Computed values

vdW-DF3-opt2 predicts that B₂NP in P4̄m2, no. 115 (at a pressure of 8 GPa) (remark: without LO-TO splitting) has a highest-frequency Γ mode without LO–TO splitting of 934 cm^-1. r2SCAN predicts that Sr2TeCl2 in P-3m1 (remark: without LO-TO splitting) has a highest-frequency Γ mode without LO–TO splitting of 182 cm^-1. MACE-MPA-0 (machine-learned potential) gives MoHf₃CN₃ in Amm2, no. 38 (remark: without LO-TO splitting) a highest-frequency Γ mode without LO–TO splitting of 554 cm^-1. PET-OMat-S (machine-learned potential) predicts that SnMnSr₂O₆ in I4/m, no. 87 (biaxially strained by +1.2% in the (001) plane) (remark: without LO-TO splitting) has a highest-frequency Γ mode without LO–TO splitting of 686 cm^-1. SevenNet-0 (machine-learned potential) gives AlGaCdSSe₃ in P1, no. 1 (biaxially strained by +1% in the (001) plane) (remark: without LO-TO splitting) a highest-frequency Γ mode without LO–TO splitting of 381 cm^-1. HSE06 gives L12 TaRh3 in Pm-3m (-2.4% uniaxial strain along [110]) (remark: without LO-TO splitting) a highest-frequency Γ mode without LO–TO splitting of 268 cm^-1. PBEsol gives Lu₂Cu₂STe₃ in C2, no. 5 (remark: without LO-TO splitting) a highest-frequency Γ mode without LO–TO splitting of 366 cm^-1. PBEsol predicts that CoTi₄P in I422, no. 97 (remark: without LO-TO splitting) has a highest-frequency Γ mode without LO–TO splitting of 409 cm^-1. rVV10 predicts that h-boron nitride in P6₃/mmc, no. 194 (+3% shear, axes [0001] and [11̄00]) (remark: doubtful: the differences between the cells may be largely numerical noise or rounding; without LO-TO splitting) has a highest-frequency Γ mode without LO–TO splitting of 1325 cm^-1. Experiment gives unstrained BN (hexagonal, AA' stacking, P63/mmc) a highest zone-centre phonon of 1366 cm⁻¹ (Raman spectroscopy). PBEsol predicts that CsS in P6̄m2, no. 187 (remark: without LO-TO splitting) has a highest-frequency Γ mode without LO–TO splitting of 454 cm^-1. rVV10 gives Al4SeS3 in Cm (remark: without LO-TO splitting) a highest-frequency Γ mode without LO–TO splitting of 469 cm^-1. PBEsol predicts that GaSc₂Y₃N₆ in P3m1, no. 156 (remark: without LO-TO splitting) has a highest-frequency Γ mode without LO–TO splitting of 604 cm^-1. PBEsol gives Cu2InGaSe2Te2 in C2 (-1.5% biaxial strain in the (001) plane) (remark: without LO-TO splitting) a highest-frequency Γ mode without LO–TO splitting of 222 cm^-1. HSE06 predicts that NaBrF₂ in P6₃/mmc, no. 194 (at a pressure of 16 GPa) (remark: without LO-TO splitting) has a highest-frequency Γ mode without LO–TO splitting of 625 cm^-1. Stillinger-Weber (force field) gives Hg₂Cd₃Te₅ in Imm2, no. 44 (remark: without LO-TO splitting) a highest-frequency Γ mode without LO–TO splitting of 200 cm^-1. PBEsol gives In₃Rh₂ in P3̄m1, no. 164 (at a pressure of 4 GPa) (remark: without LO-TO splitting) a highest-frequency Γ mode without LO–TO splitting of 214 cm^-1. SevenNet-l3i5+D3(BJ) (machine-learned potential) predicts that GaAsSiSe in P3m1, no. 156 (remark: without LO-TO splitting) has a highest-frequency Γ mode without LO–TO splitting of 381 cm^-1. HSE06 predicts that ZrPtRuZn in F-43m (remark: without LO-TO splitting) has a highest-frequency Γ mode without LO–TO splitting of 215 cm^-1. PBEsol gives Zr₄CSb₂P in P3̄m1, no. 164 (remark: without LO-TO splitting) a highest-frequency Γ mode without LO–TO splitting of 476 cm^-1. PBEsol predicts that IrLaGe₃ in I4mm, no. 107 (remark: without LO-TO splitting) has a highest-frequency Γ mode without LO–TO splitting of 260 cm^-1. r2SCAN predicts that Al₂Ag₂STeSe₂ in C2, no. 5 (+1% equibiaxial strain in (001), other strain components zero) (remark: without LO-TO splitting) has a highest-frequency Γ mode without LO–TO splitting of 399 cm^-1. PBEsol gives Cd₂GeO₄ (cadmium orthogermanate) in C2/m, no. 12 (remark: without LO-TO splitting) a highest-frequency Γ mode without LO–TO splitting of 669 cm^-1. SevenNet-0 (machine-learned potential) predicts that GaLuCsF₇ in Amm2, no. 38 (remark: without LO-TO splitting) has a highest-frequency Γ mode without LO–TO splitting of 542 cm^-1. PBEsol predicts that V6C5 in C2/m (on the lattice of Nb6C5) (remark: without LO-TO splitting) has a highest-frequency Γ mode without LO–TO splitting of 726 cm^-1.